formula & space group & expt. & functional & remark & E_f [eV/atom] \\
\hline
wurtzite zinc(II) sulfide & P63mc, hexagonal & ZnS (phase not stated): formation enthalpy = -202.9 kJ/mol (298 K) & vdW-DF-cx & - & -0.83 \\
Li2EuGeS4 & I-42m, tetragonal & - & DFT-LDA & - & -1.31 \\
La2ZrS5 & Pnma, orthorhombic & - & HSE06 hybrid DFT & - & -2.22 \\
LaCOB & Cm, monoclinic & - & r²SCAN0 & - & -3.26 \\
cubic Laves phase LaPt2 & - & - & r²SCAN+D4 & - & -1.15 \\
Ba2YInTe5 & Cmc21 & - & B3LYP & - & -1.58 \\
Ni2TiAl & Fm-3m, cubic & - & r²SCAN-L & - & -0.61 \\
CaTi2O4-type magnesium chromite & - & MgCr2O4 (Fd-3m): formation enthalpy = -1784 kJ/mol (298.15 K, assessed experimental thermochemistry) & r²SCANh & - & -2.61 \\
CoF2 & P42/mnm & formation enthalpy = -692 kJ/mol (single crystal, 298 K) & LAK & - & -2.52 \\
Bi6Cu3S10I & Pnma, orthorhombic & - & r²SCAN+D4 & - & -0.40 \\
barium orthovanadate & R-3m, rhombohedral & - & r2SCAN meta-GGA & - & -3.16 \\
β-beryllium diiodide & - & BeI2 (phase not stated): formation enthalpy = -192.5 kJ/mol (298.15 K) & revPBE & it relaxed far from the starting structure & -0.58 \\
orthorhombic holmium ferrite & - & formation enthalpy = -1389 kJ/mol (compiled experimental thermochemistry) & B3LYP & - & -2.86 \\
huanzalaite (magnesium tungsten oxide) & - & formation enthalpy = -1515.1 kJ/mol (298 K) & PET-MAD (a learned potential that was trained on r²SCAN), at its own relaxed structure and not DFT's & - & -2.66 \\
EuAuSb & P63/mmc, hexagonal & - & AM05 & - & -0.86 \\
MnV2O4 & Fd-3m & - & r²SCAN+D3 & D3 may have made this false & -2.49 \\
PrScO3 & Pnma & - & vdW-DF-cx & - & -3.63 \\
GdPdBi & F-43m, cubic & - & BLYP & - & -0.96 \\
niobium(V) bromide & P-1, triclinic & NbBr5 (phase not stated): formation enthalpy = -131.53 kcal/mol (298 K) & RPBE & it relaxed far from the starting structure & -0.92 \\
dwornikite (NiSO4·H2O) & - & - & r²SCAN+U & - & -1.42 \\
beta-Ag8SnSe6 & - & formation enthalpy = -320.4 kJ/mol (298 K, EMF) & rVV10 & - & -0.11 \\
Eu2ZnGe2OS6 & P-421m, tetragonal & - & GGA-PBEsol & - & -1.26 \\
half-Heusler titanium cobalt antimonide & F-43m, cubic & - & HSEsol & - & -0.62 \\
KI & Fm-3m & formation enthalpy = -327.9 kJ/mol (298 K) & DFT-LDA & - & -1.49 \\